DFT results

MoSi2-type FeAl2 in I4/mmm | PET-OMAD-S (machine-learned potential) | shear modulus (Hill average) 94.24 GPa | Young's modulus (Hill average) 233.1 GPa | elastic constant C11 227.2 GPa | elastic constant C12 122.6 GPa | elastic constant C13 106.2 GPa | elastic constant C33 206.4 GPa
HfPd2Cu in I4/mmm | HSE06 | formation energy -0.76 eV/atom
MnScAsO in P4/nmm, No. 129 | HISS | net magnetic moment 1.18 μB/atom
ordered In0.6Al0.4N in I-4m2, No. 119 | PBEsol (remark: without LO-TO splitting) | highest zone-center phonon frequency 684 cm-1
AlAg2Na2 in Immm, No. 71 | r2SCAN | formation energy 0.01 eV/atom
Cu4Sn in I4/m, +1.6% biaxial strain in the (001) plane | mBEEF | volume 13.4 Å³/atom
ordered Na0.5Rb0.5BiO2 in C2, No. 5 | PBEsol | hole mass (harmonic mean over directions) 1.498 m_e
NbMnRu2 in P4/mmm | r2SCAN | volume 14.7 Å³/atom
ordered AlP0.8Sb0.2 in Imm2, No. 44 | r2SCAN+D3(BJ) (remark: doubtful: it includes the strain energy of another functional's geometry) | formation energy -0.60 eV/atom
SnZrTiS6 in Cm, No. 8 | r2SCAN+D3(BJ) (remark: without LO-TO splitting) | highest zone-center phonon frequency 364 cm-1
AlCuCa in P-6m2, No. 187 | HSE06 (remark: doubtful: it includes the strain energy of another functional's geometry) | energy relative to the P-62m structure 59.22 meV/atom
ordered Al0.5Ga0.5Se2 in P1, No. 1 | r2SCAN+D3(BJ) | volume 25.8 Å³/atom
NiHf4 in I4/m, No. 87, at 6 GPa | r2SCAN | lowest optical phonon at the zone centre (negative if imaginary) 41.35 cm⁻¹
AlRu2Sc3 in P4/mmm, No. 123 | PBEsol (remark: without LO-TO splitting) | highest zone-center phonon frequency 327 cm-1
PH2F3 in Cmcm, No. 63, at 1 GPa | rVV10 | lowest optical phonon at the zone centre (negative if imaginary) -38.30 cm⁻¹
Zr4N in Pm-3m | PBEsol+SOC | density of states within about 0.2 eV of the Fermi level 0.833 states/eV per atom
HgAg2SiSeTe3 in Cm, No. 8 | PET-OMat-S (machine-learned potential) | bulk modulus 29 GPa
PdMoV2 in P4/mmm, No. 123 | r2SCAN | lowest optical phonon at the zone centre (negative if imaginary) 135.5 cm⁻¹
Sn2ZrS3Se3 in P3m1, No. 156 | GW (G0W0 from r2SCAN) | calculated band gap 1.00 eV
ordered NaLaSe0.5S1.5 in Cm, No. 8 | r2SCAN | static dielectric constant 14.0
CrAg3S4 in P-43m, on the lattice of CrAg3Se4 | PBEsol | net magnetic moment 0.14 μB/atom
Au3FrS2 in P-3m1, No. 164 | PBEsol | mean electron effective mass 0.33 m_e
NbFeSb in F-43m | M11 | calculated band gap 5.85 eV; vs measured: band gap 0.51 eV (at an unstated temperature, from high-temperature transport measurements)
Pt2Hf in I4/mmm, No. 139 | PBEsol | density of states within about 0.2 eV of the Fermi level 0.580 states/eV per atom | mean Fermi velocity 4.131 10⁵ m/s | shear modulus (Hill average) 45.52 GPa | Young's modulus (Hill average) 127.6 GPa | elastic constant C11 240.3 GPa | elastic constant C12 231.5 GPa